Computed values

compound & symmetry & system & observed & method & remark & result \\
\hline
Ga6AlP4As3 & R3m & - & - & MACE-MPA-0 (machine-learned potential) & - & lowest zone-centre optic mode frequency (negative when imaginary) 37.65 1/cm \\
CsAgO & I4/mmm, tetragonal & initially I-4m2 & volume = 26.96 Å³/atom (diffraction) & MACE-MPA-0 (machine-learned potential) & - & cell volume per atom 28 Å³/atom \\
GeHf$_{5}$N$_{8}$ & Pm, monoclinic & - & - & HSEsol & - & calculated E$_{gap}$ 2.3 eV \\
Pb$_{2}$ZrSnO$_{6}$ & P4mm, tetragonal & +0.5% equibiaxial strain in (110) & - & DFT-PBEsol & - & ε$_{⊥}$ (normal to the (110) plane) -0.392 % \\
ordered W$_{0.5}$Mo$_{0.5}$S$_{2}$ & - & sheet, uniaxial ε = +2% along the shortest lattice translation & - & LAK & - & electron affinity χ 4.2 eV \\
HfZrSi2Se8 & I-4m2 & - & - & PBE0 & - & calculated lowest direct band-gap energy E$_{dir}$ 2.471 eV \\
cubic lanthanum manganese oxide & - & - & LaMnO3 (perovskite, Pnma): ordered moment = 3.9 μB (for Mn) & DFT (LDA) & - & average DOS within approximately ±0.2 eV of the Fermi level 0.256 states/eV per atom; spin polarization near the Fermi level -28.56 %; maximum spin magnetic moment on a single atom 3.080 Bohr magnetons \\
In$_{3}$Ag$_{5}$O$_{4}$ & C2/m, monoclinic & pressure: 3 GPa & - & DFT-r2SCAN & - & cell volume per atom 18 Å³/atom \\
ordered Mg$_{3}$Sb$_{1.5}$As$_{0.5}$ & R-3m, rhombohedral & pressure: 4 GPa & - & DFT-r2SCAN & - & relative volume variation -7.198 % \\
gahnite (zinc aluminate) & - & -1.2% equibiaxial strain in (001) & - & DFT-r2SCAN & - & strain energy 2.701 meV per atom; mean biaxial stress (tension positive) -3.663 GPa \\
ordered Nb$_{0.25}$Ta$_{0.75}$ & Cmmm, orthorhombic & - & - & SevenNet-l3i5 (machine-learned potential) & - & lowest zone-centre optic mode frequency (negative when imaginary) 53.03 1/cm \\
AlBP2 & P-3m1 & at 1.5 GPa & - & PBE+D3(BJ) & - & lattice parameter a 3.235 angstrom; lattice parameter c 12.40 angstrom; theoretical density 2.947 g/cm³; nearest-neighbor distance averaged over all atoms 2.102 angstrom; min. B–1NN distance 1.925 angstrom; longest B bond length in the first coordination shell 1.925 angstrom \\
BaNiSnTe$_{4}$ & I-4, tetragonal & +0.75% equibiaxial strain in (001) & - & vdW-DF & - & calculated E$_{gap}$ 0.0 eV \\
Pb$_{2}$MgSe$_{2}$Te & P-3m1, trigonal & uniaxial strain ε = +2.4% along [0001] & - & DFT-PBEsol & - & mean lateral strain ε$_{lat}$ -0.822 % \\
Sr$_{2}$TiNbO$_{6}$ & I4/m, tetragonal & +1% equibiaxial strain in (001) & - & SevenNet-0 (machine-learned potential) & - & cell volume per atom 13 Å³/atom \\
MgHgW2O8 & P2 & - & - & TPSS & - & calculated lowest direct band-gap energy E$_{dir}$ 2.575 eV \\
Co$_{3}$Pb$_{2}$S$_{2}$ & R-3m, rhombohedral & - & - & DFT-PBEsol & - & E$_{f}$ -0.3 eV/atom \\
rutile SnO2 & P42/mnm & +2% biaxial strain in the (110) plane & unstrained SnO2 (rutile, P42/mnm): band gap = 3.54 eV (298 K, direct) & DFT-PBEsol & - & calculated lowest direct band-gap energy E$_{dir}$ 0.620 eV \\
kochkarite (PbBi$_{4}$Te$_{7}$) & P-3m1, trigonal & uniaxial strain ε = +2.4% along [11-20] & - & PBE+D3(BJ) & doubtful: the gap is so narrow that the bands may be inverted & hole effective mass (harmonic mean over directions) 0.076 m_0 \\
IrNiCu & P3m1, trigonal & - & - & DFT-PBEsol & - & magnetic moment per atom 0.2 Bohr magnetons per atom \\
In$_{4}$TeSe$_{2}$S & P3m1, trigonal & uniaxial strain ε = -3.6% along [1-100] & - & SevenNet-l3i5+D3(BJ) (machine-learned potential) & - & strain energy 4.653 meV per atom; uniaxial stress (tension positive) -1.323 GPa \\
α-SnO & P4/nmm & started as P4/nmm & formation enthalpy = -286 kJ/mol, or -1.48 eV/atom (tetragonal) & vdW-DF & - & E$_{f}$ -1.4 eV/atom \\
Hg$_{7}$S$_{5}$Se$_{2}$ & I-4m2, tetragonal & - & - & PET-MAD-S 1.6+D3(BJ) (machine-learned potential) & - & incompressibility 54 GPa \\
Sn$_{5}$Si$_{9}$ & R3m, rhombohedral & - & - & DFT-PBEsol & - & theoretical density 4.040 g/cm³; nearest-neighbor distance averaged over all atoms 2.475 angstrom; lattice parameter a 4.123 angstrom; lattice parameter c 70.88 angstrom; mean bond length between the Sn site and its 4 nearest neighbours 2.564 angstrom \\